Computed values

HSE predicts that SrSnN2 [I-42d] has a calculated band-gap energy of 2.19 eV. HSE predicts that K2Ti5O8N2 [C2/m] has a calculated band-gap energy of 2.95 eV. HSE predicts that BO6Sr2Ta [P21/m] has a calculated band-gap energy of 5.11 eV. HSE gives GaS [R3m] a calculated band-gap energy of 2.59 eV. Experiment gives GaS (3-layer polytype, R3m) a band gap of 2.53 eV (nanostructure, optical). DD-RSH-CAM with spin-orbit coupling gives BiLuO3 [Pnma] a calculated band-gap energy of 4.12 eV. HSE06 with spin-orbit coupling predicts that ordered MoTe1.25Se0.75 [P3m1] has a calculated band-gap energy of 0.16 eV. r²SCAN gives Al4CePt4 [P4/nmm] a calculated band-gap energy of 0.00 eV. GGA-PBE gives La2MgTm [Fm-3m] (remark: 4f levels left out) a calculated band-gap energy of 0.00 eV.